intermetallic Zr₂PdNi₃Al₂ (space group P3m1, trigonal) was studied in EAM (force field), where its average volume per atom equals 16.2 Å3/atom. Within HSE, ordered RbAuSe₀.₅S₂.₅ (space group C2, monoclinic) (on the lattice of K2Au2SeS5) is found to have a calculated bandgap of 2.71 eV. intermetallic CaMn₂Bi₂ (space group P-3m1, trigonal) was studied in N12 (remark: not the ground state; doubtful: it relaxed to a cell whose proportions differ from the given one's by over 8%), where its average volume per atom equals 24.3 Å3/atom. Within vdW-DF-cx, C6H22Br4N2Sn (space group P-1) (at 2 GPa) is found to have a m_h* (harmonic average over directions) of 2.194 mₑ. Ba₂PtIrSb₂ (barium platinum iridium antimonide) (space group P-6m2, hexagonal) was studied in MACE-MPA-0 (machine-learned potential), where its G_Hill equals 18.04 GPa, its Hill Young's modulus E_H equals 48.95 GPa, its stiffness matrix element C11 equals 107.7 GPa, its stiffness matrix element C12 equals 87.18 GPa, its stiffness matrix element C13 equals 19.53 GPa and its stiffness matrix element C33 equals 78.72 GPa. In the lab, unstrained SnS (orthorhombic) shows a refractive index of 3.6 (single crystal, infrared, extrapolated to zero wavelength, excluding lattice and free-carrier parts, infrared reflection). Within SCAN, β-stannous sulfide (space group Cmcm, orthorhombic) (-0.8% uniaxial strain along [010]) is found to have an absorption edge at α = 10 μm⁻¹ of 1.407 eV, a reflectance (589 nm) of 50.65 %, a real part of the complex refractive index at 589 nm of 5.247, a k (589 nm) of 1.871, a real part of the complex refractive index at 193 nm of 1.258 and a k (193 nm) of 2.147. Within WC, ScMn6Al2Ge4 (space group P-6m2) (no spin) is found to have a calculated bandgap of 0.00 eV. ordered K₀.₂Na₀.₈Br (space group Immm, orthorhombic) was studied in GGA-PBEsol, where its aggregate shear-wave velocity V_S equals 1.851 km/s and its Debye temperature from elastic wave velocities equals 202.1 K. Experiment gives C30H36Br2N2O4 (P-1) at ambient pressure a volume of 9.52 Å³/atom (153 K, diffraction). Within r2SCAN+D3(BJ), C₃₀H₃₆Br₂N₂O₄ (space group P-1, triclinic) (at 1.5 GPa) is found to have an average volume per atom of 8.3 Å3/atom. Within r2SCAN+D3(BJ), C₄H₅NO₄S (space group P-1, triclinic) (+1% biaxial strain in the (100) plane) is found to have a strain energy of 0.075 meV/atom and a ⟨σ_∥⟩ (tension positive) of 0.134 GPa. LiNbO3-type magnesium titanium trioxide (space group R3c, rhombohedral) was studied in GGA-PBEsol, where its m_h* (harmonic average over directions) equals 1.872 mₑ. Ir₂Bi₅O₁₂ (iridium bismuth oxide) (space group C2/m, monoclinic) was studied in SevenNet-0 (machine-learned potential), where its average volume per atom equals 14.9 Å3/atom. Within r²SCAN, intermetallic Y₂W (space group I4/mmm, tetragonal) (at 8 GPa) is found to have an a-axis length of 3.370 Å, a c lattice constant of 12.35 Å, a ρ_calc of 8.563 g/cm³, an avg. NN distance r_NN of 2.942 Å, a shortest Y–neighbor distance in the first coordination shell of 2.942 Å and a maximum first-shell bond length around yttrium of 2.942 Å. AuGeInS₄ (space group I-4, tetragonal) (on the lattice of AgInGeS4) was studied in HSE, where its calculated bandgap equals 2.00 eV. Within r²SCAN, RhNi7 (space group Fm-3m) is found to have a ΔE_f of 0.02 eV atom⁻¹. Sc₃YN₂ (scandium yttrium nitride) (space group P6₃/mmc, hexagonal) (+2.4% biaxial strain in the (0001) plane) was studied in r²SCAN, where its ε_zz (z normal to the (0001) plane) equals -1.004 %. Within optB88-vdW, Na₂YBiO₄ (sodium yttrium bismuth oxide) (space group P2/m, monoclinic) is found to have an electron effective mass m* of 0.45 mₑ. Within r2SCAN+D3(BJ), ZrTiSnS6 (space group R-3) (R-3 order with 100% unlike pairs) is found to have an average volume per atom of 21.8 Å3/atom. KPrS₂ (potassium praseodymium sulfide) (space group R-3m, rhombohedral) (+1.6% biaxial strain in the (0001) plane, other dimensions held) was studied in GGA-PBEsol, where its degree of spin polarisation around E_F equals 100 % and its maximum local spin moment equals 1.913 μB. Within GGA-PBEsol, TaRuCo2 (space group P4/mmm) (-1.2% uniaxial strain along [100]) (remark: without LO-TO splitting) is found to have a highest-frequency Γ mode without LO–TO splitting of 245 cm^-1. Within PET-OMAD-S (machine-learned potential), ordered TiAl₁.₅In₀.₅N₃ (space group P1, triclinic) is found to have an average volume per atom of 11.8 Å3/atom. Within BEEF-vdW, intermetallic Co₂Pd₂Ni₃ (space group Cm, monoclinic) is found to have a density of states within about 0.2 eV of the Fermi energy of 1.163 states/eV per atom, a degree of spin polarisation around E_F of -79.07 % and a maximum local spin moment of 1.883 μB. ordered CdTe₀.₇₅Se₀.₂₅ (space group P-43m, cubic) (+0.8% biaxial strain in the (001) plane) was studied in GGA-PBEsol, where its average volume per atom equals 32.5 Å3/atom. Pd2Pt2Al (space group I4/mmm) (on the lattice of Pd2Au2Al) was studied in WC, where its density of states within about 0.2 eV of the Fermi energy equals 1.123 states/eV per atom.